When the Ag-Pt compound AgPt (P4/mmm, tetragonal) is calculated with RPA@PBEsol (remark: doubtful: it includes the strain energy of another functional's geometry), the energy of formation is 0.06 eV/atom. We ran BEEF-vdW on Hg4P6N12O (I-43m, cubic) and found that its volume is 13.4 Å³/atom. We ran PBEsol on CuCo2CrO4 (C2/m) (+2.4% biaxial strain in the (001) plane) and found that its lattice constant a is 11.76 Å, its lattice constant b is 2.916 Å, its lattice constant c is 4.829 Å, its density is 6.065 g/cm³, its mean distance to the nearest neighbour is 1.907 Å and its shortest distance from Cu to its first shell of neighbours is 1.910 Å. We ran HSE06 on Pb3Sn2S2Te3 (R3m, rhombohedral) and found that its volume is 30.4 Å³/atom. When Fe2Cr3O12 (P21/c) is calculated with PBEsol (remark: not the ground state), the lowest optical phonon at the zone centre (negative if imaginary) is 35.30 cm⁻¹. We ran r²SCAN on BaCaScNbO6 (R3) (on the lattice of BaSrScNbO6) and found that its computed band gap is 3.55 eV. We ran LDA on the Ni-Cu-Al compound Ni2CuAl (P4/mmm, tetragonal) and found that its density of states within about 0.2 eV of the Fermi level is 0.246 states/eV per atom and its mean Fermi velocity is 4.771 10⁵ m/s. When the Cr-Ir compound CrIr7 (Fm-3m, cubic) ((111) biaxial strain, ε = -1.5%) is calculated with PBEsol, the lattice constant a is 7.561 Å, the density is 21.48 g/cm³, the mean distance to the nearest neighbour is 2.653 Å, the shortest distance from Cr to its first shell of neighbours is 2.653 Å, the longest distance from Cr to its first shell of neighbours is 2.693 Å and the strain normal to the (111) plane is 0.694 %. We ran PET-OMat-S+D3(BJ) (machine-learned potential) on C3H3N7S3 (P-1, triclinic) (pressurized to 1.5 GPa) and found that its volume is 12.2 Å³/atom. When gadolinium hydride (GdH3) (P6_3/mmc, hexagonal) ((0001) biaxial strain, ε = +2%) is calculated with r²SCAN, the density of states within about 0.2 eV of the Fermi level is 0.020 states/eV per atom, the largest spin moment on one atom is 6.773 μB, the energy relative to the unstrained cell is 5.413 meV/atom and the mean in-plane stress, positive in tension is 4.529 GPa. We ran WC on Co2FeNi3 (P4/mmm) and found that its net moment is 1.29 μB/atom. When the Sc-Ag-Cu compound ScAgCu4 (F-43m, cubic) is calculated with HSE06, the density of states within about 0.2 eV of the Fermi level is 0.464 states/eV per atom. We ran HISS on the Ce-Pd-Al-In compound CePd2Al3In5 (Cm, monoclinic) ((100) biaxial strain, ε = +1.5%) and found that its net moment is 0.09 μB/atom. When La3Pd2Ge4 (C2/m) (-0.5% uniaxial strain along [010]) is calculated with PBEsol, the volume is 22.4 Å³/atom. When GaBN2 (P3m1, trigonal) ((0001) biaxial strain, ε = -1%) is calculated with PBEsol, the computed smallest direct gap is 3.231 eV. When U2PN2 (I4/mmm, tetragonal) is calculated with PBEsol, the lowest optical phonon at the zone centre (negative if imaginary) is 93.61 cm⁻¹. When C16H4Cl4N4 (P-1, triclinic) ((010) biaxial strain, ε = +1%) is calculated with PBEsol0, the computed smallest direct gap is 2.964 eV. When CuGaP2Se6 (P-31c, trigonal) is calculated with rev-vdW-DF2, the volume is 22.5 Å³/atom. When the Zr-Au-Sn compound ZrAuSn (Pnma, orthorhombic) is calculated with PBEsol, the density of states within about 0.4 eV of the Fermi level is 0.453 states/eV per atom. We ran PBEsol on wurtzite-stannite Cu2ZnSiSe4 (pressurized to 1.5 GPa) and found that its onset of strong absorption (10 per μm) is 2.261 eV, its reflectance at 589 nm is 31.81 %, its refractive index at 589 nm is 3.553, its extinction coefficient at 589 nm is 0.336, its refractive index at 193 nm is 2.003 and its extinction coefficient at 193 nm is 2.180. When wolframite-type InVO4 (P2/c) (+1% biaxial strain in the (100) plane) is calculated with optB88-vdW, the hole mass (harmonic mean over directions) is 1.168 m_e. In experiments on C5H7N11O6 (P-1), a = 6.843, b = 7.191, c = 12.012 Å (single crystal, 150 K, single-crystal X-ray diffraction, on the paper's own axes). We ran rVV10 on C5H7N11O6 (P-1, triclinic) and found that its lattice constant b is 7.182 Å, its lattice constant c is 11.93 Å, its density is 1.854 g/cm³, its mean distance to the nearest neighbour is 1.187 Å, its shortest distance from H to its first shell of neighbours is 1.022 Å and its longest distance from H to its first shell of neighbours is 1.082 Å. Experimentally, CoSi2 (Fm-3m) has a = 5.365 Å (300 K) and a density of 4.94 g/cm³ (cubic, theoretical density). When CaF2-type CoSi2 is calculated with r²SCAN, the lattice constant a is 5.313 Å, the density is 5.097 g/cm³ and the mean distance to the nearest neighbour is 2.301 Å. We ran HSE12s on Ca8Te3SeH8 (C2/m, monoclinic) and found that its computed band gap is 1.95 eV.